tetragonal MgZnO2 [P4/mmm]
functional: GW (G₀W₀@PBE)
calculated band gap: 2.90 eV
measured: Mg0.5Zn0.5O (alloy): band gap 4.5 eV (film)

tetragonal Ca2TiCrO6 [P4/mmm]
functional: DFT (PBEsol)
mean density of states in a window of roughly ±0.2 eV centred on E_F: 0.303 states/eV per atom
spin polarisation in the vicinity of the Fermi level: 99.60 %
max. atomic spin moment m_s: 1.554 μ_B

TaWSe4, 2D form
functional: DFT (LDA)
electron work function: 5.57 eV

wurtzite MgO [P63mc]
functional: DFT (PBE)
frequency of the lowest Γ-point optical mode (negative values denote imaginary frequencies): 185.9 cm^-1
⟨ε_∞⟩: 3.027
measured: MgO (Fm-3m): electronic permittivity 3.01 (single crystal, two-oscillator Lorentz fit, IR reflectance dispersion analysis)

trigonal W2Mo2S7Se [P3m1], -2% biaxial strain in the (0001) plane
functional: DFT (r2SCAN)
calculated E_g (direct): 1.424 eV

fcc In
functional: RPBE
mean density of states in a window of roughly ±0.2 eV centred on E_F: 0.481 states/eV per atom
⟨v_F⟩: 13.70 10⁵ m/s
G_VRH: 2.74 GPa
Young's modulus (Voigt–Reuss–Hill average): 7.97 GPa
c11: 31.34 GPa
c12: 30.41 GPa
measured: In (A6 (tetragonal), I4/mmm): Young's modulus 10.69 GPa; In (A6, I4/mmm): shear modulus 3.68 GPa

tetragonal TiAl [P4/nmm]
functional: SCAN
cell volume per atom: 16.2 Å3/atom

trigonal InGaN2 [P3m1]
functional: DFT (PBEsol)
calculated band gap: 0.19 eV
measured: In0.5Ga0.5N (alloy, wurtzite, P63mc): band gap 1.75 eV (film, 295 K, optical absorption)

monoclinic NaBO2 [P2_1/c]
functional: DFT (r2SCAN)
effective mass of electrons: 0.59 mₑ

WC-type MoC, at 6 GPa
functional: DFT (PBE)
ρ_0λ within the basal plane: 15.37 10⁻¹⁶ Ω m²
bulk resistivity × MFP, c direction: 18.69 10⁻¹⁶ Ω m²

hexagonal Cu2V3S6Te [P-62m]
functional: PET-MAD-S 1.6 (machine-learned potential)
cell volume per atom: 16.8 Å3/atom

tetragonal KMgAs [P4/nmm], +3% biaxial strain in the (100) plane
functional: PW91
cell volume per atom: 29.0 Å3/atom

trigonal In3ScAl2N6 [P31m], -2.4% uniaxial strain along [11-20]
functional: AM05
cell volume per atom: 13.5 Å3/atom

Rb2Bi3 [Fmmm]
functional: DFT (r2SCAN)
cell volume per atom: 44.4 Å3/atom

rhombohedral InBP2 [R3m], at 6 GPa
functional: DFT (PBEsol)
volumetric change: -6.898 %

tetragonal Cu4GaVO8 [I-4m2]
functional: DFT (LDA)
net magnetization: 0.14 μB per atom

Heusler FeCo2In, at 3 GPa
functional: DFT (PBEsol)
net magnetization: 1.27 μB per atom

monoclinic NbSbO5 [Cc], -2.4% biaxial strain in the (001) plane, other dimensions held
functional: HSE06@PBE
calculated E_g (direct): 4.204 eV

orthorhombic HfTaSi2 [Pmmm]
functional: MACE-MPA-0 (machine-learned potential)
cell volume per atom: 16.6 Å3/atom

La3AlC [Pm-3m], +3.6% shear strain between [110] and [001]
functional: r²SCAN+rVV10
mean density of states in a window of roughly ±0.2 eV centred on E_F: 0.615 states/eV per atom
energy relative to the unstrained structure: 4.174 meV atom⁻¹
shear component of the stress tensor: 1.332 GPa

hexagonal Mo3ZrS8 [P-6m2]
functional: PET-OMAD-S (machine-learned potential)
remark: doubtful: it includes the strain energy of another functional's geometry
formation energy per atom: -1.03 eV/atom

Nb2WMoS8 [Pmm2]
functional: PBE+D3(BJ)
frequency of the lowest Γ-point optical mode (negative values denote imaginary frequencies): 26.64 cm^-1

cubic Cu7Ni [Fm-3m]
functional: DFT (PBEsol)
B_0: 173 GPa

WS2, sheet, on the lattice of WSe2
functional: DFT (r2SCAN)
CBM depth below vacuum: 4.74 eV